DFT results

compound	space group	system	functional	remark	result	observed
Zn$_3$CdS$_2$Se$_2$	Cmm2, no. 35	+2.4% biaxial strain in the (100) plane, other dimensions held	DFT-PBE	-	hole mass (harmonic mean over directions) 0.261 m_e; energy relative to the unstrained cell 10.54 meV/atom; mean in-plane stress, positive in tension 3.024 GPa	-
Li3N	P6/mmm	-1% biaxial strain in the (0001) plane	DFT-PBEsol	-	lowest optical phonon at the zone centre (negative if imaginary) -103.3 cm⁻¹; mean electronic relative permittivity 5.936; long-wavelength refractive index (mean over directions) 2.436	unstrained Li3N (P6/mmm): refractive index = 2.12 (at 589 nm)
triiron boride	Cmcm, no. 63	on the lattice of Re3B	DFT-PBEsol	-	mean distance to the nearest neighbour 2.204 Å; mean distance from the Fe site to its 2 nearest neighbours 2.206 Å	-
Ga$_2$Al$_3$YN$_6$	P3m1, no. 156	-3.6% biaxial strain in the (0001) plane	PET-OMat-S (machine-learned potential)	-	volume 9.3 Å³/atom	-
Al$_2$Ga$_2$InAs$_5$	R3m, no. 160	-	PET-OMat-S (machine-learned potential)	-	formation energy -0.35 eV/atom	-
PdPtFeMn	Pmmm, no. 47	on the lattice of MnFePtNi	DFT-PBE	-	density of states within about 0.4 eV of the Fermi level 0.770 states/eV per atom; largest spin moment on one atom 3.102 μB	-
SnVS$_4$	Cmmm, no. 65	at 1.5 GPa	AM05	-	net magnetic moment 0.17 μB/atom	-
Ti2Mo3Ni	Cm	at 1.5 GPa	DFT (LDA)	-	density of states within about 0.2 eV of the Fermi level 1.142 states/eV per atom	-
Ti$_3$NbSi$_2$Ge$_2$	Pmm2, no. 25	+0.8% biaxial strain in the (001) plane	DFT-PBEsol	-	density of states within about 0.2 eV of the Fermi level 0.508 states/eV per atom; energy relative to the unstrained cell 1.607 meV/atom; mean in-plane stress, positive in tension 2.355 GPa	-
Zn4S3Te	Cm	-	GLLB-SC	doubtful	hole mass (harmonic mean over directions) 0.373 m_e	-
B2 iron monoaluminide	-	+2.4% biaxial strain in the (001) plane	DFT-PBE	-	lowest optical phonon at the zone centre (negative if imaginary) 325.6 cm⁻¹	-
zinc blende gallium antimonide	F$\bar{4}$3m, no. 216	+3% biaxial strain in the (001) plane	DFT-PBEsol	without LO-TO splitting	highest zone-center phonon frequency 212 cm-1	unstrained GaSb (zinc blende, F-43m): highest zone-centre phonon = 225.6 cm⁻¹ (Raman scattering)
zinc blende aluminum arsenide	F$\bar{4}$3m, no. 216	-	PBE+D3(BJ)	-	static dielectric constant 11.2	static permittivity = 10.06 (300 K)
CdZn3Te4	P3m1	+2.4% biaxial strain in the (0001) plane, other dimensions held	DFT-r2SCAN	-	hole mass (harmonic mean over directions) 0.292 m_e	-
copper peroxide	Cmcm, no. 63	at 20 GPa	r2SCAN+D3(BJ)	-	density of states within about 0.2 eV of the Fermi level 0.731 states/eV per atom	-
bismuth tantalate	I4$_1$/amd, no. 141	-	PW91	-	volume 16.2 Å³/atom	BiTaO4 (Pnna): volume = 13.72 Å³/atom (diffraction)
CrCoS$_2$Br$_2$	-	two-dimensional (2D) nanosheet	DFT-PBEsol	doubtful	work function 5.71 eV	-
SnCdHg$_4$Sr$_2$	R$\bar{3}$m, no. 166	-	DFT-PBEsol	-	density 9.831 g/cm³; mean distance to the nearest neighbour 3.143 Å; lattice constant a 5.267 Å; lattice constant c 25.49 Å; mean distance from the Sn site to its 14 nearest neighbours 3.440 Å	-
Mg3Zn5S8	Pm	+2% biaxial strain in the (100) plane, other dimensions held	DFT-r2SCAN	-	mean electron effective mass 0.21 m_e	-
Sn$_3$SiO$_8$	Immm, no. 71	-	MACE-MPA-0 (machine-learned potential)	-	bulk modulus 188 GPa	-
MoHfCN	P3m1, no. 156	-	DFT-r2SCAN	-	density of states within about 0.2 eV of the Fermi level 0.349 states/eV per atom; mean Fermi velocity 3.651 10⁵ m/s	-
Pb3SnSeTe3	P4/mmm	-	PET-OMAD-S (machine-learned potential)	without LO-TO splitting	highest zone-center phonon frequency 116 cm-1	-
Al2B2N3As	Pmm2	-	PBE+D3(BJ)	-	mean electron effective mass 0.31 m_e	-
Ni$_5$Fe$_3$Mn$_2$	P2/m, no. 10	-	MACE-MPA-0 (machine-learned potential)	-	bulk modulus 153 GPa	-